Computed values

Compound & Symmetry & Case & Theory & Remark & Result & expt. \\
\hline
Cu$_{3}$Sc$_{3}$Sb$_{4}$ & I$\bar{4}$3d & temperature: 300, bands: hse06, carriers: holes, doping: 19 & phonons at Γ and the response to a field (r2SCAN) & - & ε$_{s}$ (AMSET input) 44.1; effective polar-mode energy E$_{po}$ 20 meV & - \\
Sn$_{2}$Mg$_{6}$NH & Fm$\bar{3}$m & - & r²SCAN & - & atomic volume 17.0 Å3/atom & - \\
Ga2Ti8GeO21 & Imm2 & - & B3LYP & without LO-TO splitting & highest Γ-point phonon frequency 817 cm-1 & - \\
Sc$_{2}$Lu$_{2}$Te$_{3}$Se$_{2}$S$_{2}$ & P$\bar{1}$ & - & r2SCANh & - & computed energy band gap 1.03 eV & - \\
CoNiAgO$_{4}$ & P2$_{1}$/m & temperature: 300 & Boltzmann equation in the hybrid HSE06 & - & mean relative phonon linewidth at room temperature (BTE, HSE06) 12.20 % & - \\
aluminium orthoborate & Cc & - & HSE06 & - & computed energy band gap 7.53 eV & - \\
InMnNaF$_{6}$ & P4$_{2}$nm & - & r2SCAN+U & without scattering by spins & κ$_{L}$ along a at room temperature (BTE, r2SCAN+U) 3.25 W m⁻¹ K⁻¹; b-axis lattice thermal conductivity κ$_{l}$ at room temperature from Boltzmann transport theory at the r²SCAN+U level 3.25 W m⁻¹ K⁻¹; κ$_{L}$ along c at room temperature (r2SCAN+U, phonon BTE) 3.40 W m⁻¹ K⁻¹; maximum directional κ$_{L}$ at room temperature from the r2SCAN+U phonon Boltzmann transport equation 3.40 W m⁻¹ K⁻¹; average κ$_{L}$ at room temperature without isotope scattering (r2SCAN+U, phonon BTE) 3.30 W m⁻¹ K⁻¹ & - \\
Bi$_{9}$K$_{23}$O$_{24}$ & Cm & - & r2SCAN+rVV10 & - & E$_{form}$ -1.52 eV per atom & - \\
InTbF$_{4}$ (11$\bar{2}$0) & P3m1 & - & r²SCAN & - & surface energy 0.33 J m-2 & - \\
molybdic anhydride & I23 & - & r2SCAN+U & - & computed energy band gap 1.99 eV & MoO3 (orthorhombic alpha-MoO3, Pnma): band gap 3.2 eV \\
Sm2O3 & C2/m & - & HSE06 & 4f levels left out & computed energy band gap 5.26 eV & Sm2O3 (B-form, C2/m): optical gap 5.04 eV (film, 298 K, UV absorption edge) \\
HfO2 & Pmn21 & - & r²SCAN & - & density 10.45 g/cc; energy of cohesion 7.78 eV per atom & HfO2 (monoclinic, P21/c): cohesive energy 7.6959 eV per atom (0 K); HfO2 (phase not stated): density 10.108 g/cm³ (X-ray diffraction) \\
AlGaSb$_{2}$ & P$\bar{4}$m2 & - & PBEsol, with HSE06's band energies & - & weighted electron mobility μ(m*$_{DOS}$/m$_{e}$)^(3/2) 480 cm2/V·s; electron mobility μ$_{n}$ parallel to c (tetragonal, trigonal or hexagonal symmetry) 4100 cm2/V·s & - \\
ZrTb$_{3}$S$_{6}$ & Pnnm & - & r²SCAN & - & E$_{form}$ -2.26 eV per atom & - \\
Mo$_{2}$W$_{2}$TlNa$_{2}$O$_{12}$ & P$\bar{4}$m2 & - & r²SCAN & - & bulk modulus B$_{0}$ 218 GPa & - \\
γ-tungstia & - & - & r²SCAN & without LO-TO splitting & highest Γ-point phonon frequency 1075 cm-1 & - \\